RbCrS2O8 (P-3): theory against experiment

Lattice constant a: calculated: r2SCAN 4.796 Å; PBEsol 4.794 Å; HSE06 4.827 Å | experiment: 4.785 Å (298 K, neutron powder diffraction)
Lattice constant c: calculated: HSE06 8.511 Å; PBEsol 8.354 Å; r2SCAN 8.327 Å | experiment: 8.368 Å (298 K, neutron powder diffraction)
Net moment: calculated: PBEsol+U+SOC 0.25 μB/atom; Hartree-Fock 0.25 μB/atom; PBEsol+SOC 0.25 μB/atom; DD-r2SCANH 0.25 μB/atom; r2SCAN+U 0.25 μB/atom; OFR2 0.25 μB/atom; TASK 0.25 μB/atom; LDA+U 0.25 μB/atom; mBJ 0.25 μB/atom; HSE06 0.25 μB/atom; r2SCAN+SOC 0.25 μB/atom; LC-ωPBE 0.25 μB/atom; r2SCAN 0.25 μB/atom; PBEsol 0.25 μB/atom | experiment: 0.25 μB (saturation moment per atom, powder, 1.8 K, magnetisation against field)